First-principles data

orthorhombic Mg4HfTiO8 [P222_1]
functional: MS2
calculated energy gap: 4.0 eV

tetragonal ordered Hf0.5Ti0.5N [P4/mmm], -0.5% (100) biaxial strain
functional: revPBE
calculated energy gap: 0.0 eV

HfW2NbO8 [P2/m]
functional: PBE
calculated energy gap: 0.0 eV

monoclinic SnHfSi2O8 [Pm], Pm-type order, 44% pairs of dissimilar atoms
functional: HSE06
remark: doubtful: a label or description may not fit the structure that was computed
calculated energy gap: 4.1 eV

Sr2TiBiO6 [Fm-3m], on the lattice of Sr2AlBiO6
functional: PBEsol
calculated energy gap: 0.0 eV

monoclinic ordered Ga0.25Al0.75N [Pm]
functional: WC
calculated energy gap: 3.5 eV
measured: Ga0.25Al0.75N (alloy, wurtzite, P63mc): band gap = 5.25 eV (film, 300 K, deep-UV photoluminescence)

monoclinic Y3ScSi6N8O6 [Cm], uniaxial strain ε = -1% along [100]
functional: PBE
calculated energy gap: 2.7 eV

tetragonal ordered CdS0.5Se0.5 [P-4m2], -2.4% (001) biaxial strain
functional: HSE06@PBE
calculated energy gap: 1.5 eV

monoclinic Ti2TaNbSi8 [Pm]
functional: BLYP
calculated energy gap: 0.0 eV

trigonal Cu2ZnSnO4 [P-3m1], under biaxial strain of -1.5% in the (0001) plane, other dimensions fixed
functional: LDA
calculated energy gap: 0.0 eV

tetragonal Ca3ZrHf2O9 [P4/mmm]
functional: PBEsol
calculated energy gap: 3.5 eV

tetragonal ZrTaGe2 [P4/mmm]
functional: PW91
calculated energy gap: 0.0 eV

Cd2SeTe [P3m1]
functional: HSE06@PBE
calculated energy gap: 1.0 eV

Mg5Sn2O7 [C2/m], on the lattice of Mg5Zn2O7
functional: PBEsol
calculated energy gap: 0.3 eV

trigonal TaMoS2Se2 [P3m1], at a pressure of 6 GPa
functional: LDA
calculated energy gap: 0.0 eV

2H-CuInO2 [P63/mmc], -3% biaxial strain in the (0001) plane, other dimensions held
functional: HSEsol
calculated energy gap: 1.9 eV